Simulation summary

Task: estimate the optB86b-vdW result for half-Heusler HfNiSn [F-43m, #216].
Answer: ΔH_f -0.7 eV atom⁻¹

Q: What does LAK give for HoMnO3 [P6_3cm, #185] (remark: 4f moments left out)?
A: The net spin moment is 0.3 μ_B/atom.

Q: What does vdW-DF-cx give for farringtonite Mg3(PO4)2?
A: The lattice constant a is 5.112 Å, the lattice parameter b is 8.273 Å, the lattice parameter c is 8.887 Å and the beta is 121.19 degrees.
In experiments on it, a = 7.604, b = 8.239, c = 5.079 Å (farringtonite, Mg3(PO4)2-I, 298 K, P21/n setting, powder XRD, on the paper's own axes).

Task: estimate the vdW-DF2 result for bcc Fe [Im-3m].
Answer: P-wave velocity 5.66 km s⁻¹, transverse sound velocity v_t 2.87 km s⁻¹ and Debye temperature θ_D 417 K
In experiments on Fe (Im-3m), the longitudinal speed of sound is 5950 m/s (298 K, electrolytic iron), the transverse speed of sound is 3224 m/s (293 K) and the Debye temperature is 477 K (compiled low-temperature limit).

Task: estimate the rev-vdW-DF2 result for HgSb4S8 [C2/c].
Answer: ΔH_f -0.3 eV atom⁻¹

Task: estimate the HISS result for defect chalcopyrite CdGa2S4 [I-4, #82] (on the r2SCAN structure).
Answer: calculated E_g (direct) 3.82 eV
As measured, it has a smallest direct gap of 3.44 eV (optical absorption).

Q: What does r2SCAN+D3 give for Ta4AlC3 [P63/mmc] (remark: without LO-TO splitting)?
A: The highest-frequency Γ mode without LO–TO splitting is 688 cm-1.
Experimentally, it has a highest zone-centre phonon of 685 cm⁻¹ (α, highest Raman-active mode, E1g, Raman spectroscopy).

Q: What does revTPSS give for NaCl-type BaO?
A: The cell volume per atom is 21 Å3/atom.

Task: estimate the rev-vdW-DF2 result for L12 Zr3Al.
Answer: aggregate shear modulus 56.8 GPa, isotropic Young's modulus 144 GPa, ν (polycrystalline) 0.268, elastic stiffness constant C11 152 GPa, elastic stiffness constant C12 79.2 GPa and elastic stiffness constant C13 79.2 GPa
Measurements on Zr3Al (Pm-3m) find a Young's modulus of 135 GPa (L1_2).

Task: estimate the rev-vdW-DF2 result for K2EuGeSe5 [P21/c].
Answer: cell volume per atom 29 Å3/atom
Experimentally, it has a volume of 29.22 Å³/atom (167 K, diffraction).

Task: estimate the HSE06+D3 result for C15 GdFe2 [Fd-3m, #227].
Answer: cell volume per atom 17 Å3/atom

Q: What does r2SCAN0 give for Sc5Sn3 [P6_3/mcm, #193]?
A: The net spin moment is 0.0 μ_B/atom.

Task: estimate the optB86b-vdW result for Eu [Im-3m, #229].
Answer: K_0 17 GPa
When Eu (bcc, Im-3m) is measured, the bulk modulus is 8.3 GPa (300 K).

Q: What does PBE0 give for Pb [Fm-3m]?
A: The cell volume per atom is 31 Å3/atom.
Experimentally, Pb (Fm-3m) has a volume of 30.32 Å³/atom (diffraction).

Q: What does vdW-DF3-opt2 give for cubic BaZrO3?
A: The K_0 is 160 GPa.

Q: What does revPBE give for cotunnite-type SrH2 [Pnma]?
A: The lattice constant a is 6.444 Å, the lattice parameter b is 3.902 Å and the lattice parameter c is 7.370 Å.
In experiments on it, a = 6.361, b = 3.857, c = 7.303 Å (293 K, diffraction, on the paper's own axes).

Task: estimate the HSEsol result for alpha-La2S3.
Answer: calculated band gap E_g 1.6 eV
Experimentally, La2S3 (phase not stated) has a band gap of 2.8 eV.

Q: What does G0W0@HSE06 give for In2Te3 [Imm2, #44] (on the r2SCAN+rVV10 structure)?
A: The calculated band gap E_g is 1.2 eV.
When In2Te3 (F-43m) is measured, the band gap is 1.0 eV (298 K).

Q: What does RPBE give for NbN [Fm-3m, #225]?
A: The ΔH_f is -0.8 eV atom⁻¹.
Experiment gives NbN (hexagonal) a formation enthalpy of -56.8 kcal/mol, or -1.23 eV/atom.

Task: estimate the HSE06 result for CsGdZnTe3 [Cmcm, #63].
Answer: calculated band gap E_g 2.2 eV
Experimentally, CsGdZnTe3 (Cmcm) has a band gap of 2.12 eV (orthorhombic, approximate).

Q: What does HSE06 give for monoclinic Al2Mo3O12?
A: The static dielectric constant is 7.

Task: estimate the AM05 result for Ba3Tb2P4S16 [Pbcn].
Answer: lattice constant a 19.146 Å, lattice parameter b 10.314 Å and lattice parameter c 12.634 Å
In the lab, Ba3Tb2P4S16 (Pbcn) shows a = 19.113, b = 10.261, c = 12.616 Å (293 K, diffraction, on the paper's own axes).

Task: estimate the r2SCAN+rVV10 result for BaZnP2O7 [P-1, #2].
Answer: static dielectric constant 9

Q: What does rVV10 give for Co2Si [Pnma]?
A: The lattice constant a is 4.904 Å, the lattice parameter b is 3.728 Å and the lattice parameter c is 7.071 Å.
In experiments on it, a = 4.906, b = 3.729, c = 7.09 Å (powder, Guinier X-ray diffraction, on the paper's own axes).

Q: What does vdW-DF2 give for face-centered cubic Pt?
A: The P-wave velocity is 3.32 km s⁻¹, the transverse sound velocity v_t is 1.17 km s⁻¹ and the Debye temperature θ_D is 152 K.
Measurements on it find a longitudinal speed of sound of 3.96 km/s (298 K), a transverse speed of sound of 1.67 km/s (298 K) and a Debye temperature of 220 K (298 K, calorimetric, from heat capacity).

Q: What does PBE give for CdSb-type ZnAs?
A: The cell volume per atom is 20 Å3/atom.
In experiments on it, the volume is 19.46 Å³/atom (100 K, diffraction).

Q: What does PBE give for K2ReH9 [P-62m, #189]?
A: The cell volume per atom is 12 Å3/atom.
As measured, it has a volume of 12.30 Å³/atom (diffraction).

Q: What does QSGW with the vertex give for γ-Si3N4 [Fd-3m] (on the r2SCAN structure)?
A: The calculated band gap E_g is 5.9 eV.
Experimentally, Si3N4 (Fd-3m) has a band gap of 5.05 eV (γ, spinel, direct).

Task: estimate the HSE06 with spin-orbit coupling result for Mg3Al2Si3O12 [Ia-3d, #230] (on the r2SCAN structure).
Answer: calculated E_g (direct) 7.10 eV
In experiments on it, the band gap is 8.7 eV (pyrope, 300 K, normal-incidence specular reflectance).

Task: estimate the PBE result for cubic ZrO2 [Fm-3m, #225].
Answer: cell volume per atom 11 Å3/atom
As measured, it has a volume of 11.34 Å³/atom (diffraction).

Task: estimate the B3LYP result for hexagonal TaB2.
Answer: Debye temperature θ_D 616 K
As measured, it has a Debye temperature of 545 K.

Task: estimate the HSEsol result for OsTe2 [Pa-3, #205].
Answer: ΔH_f -0.3 eV atom⁻¹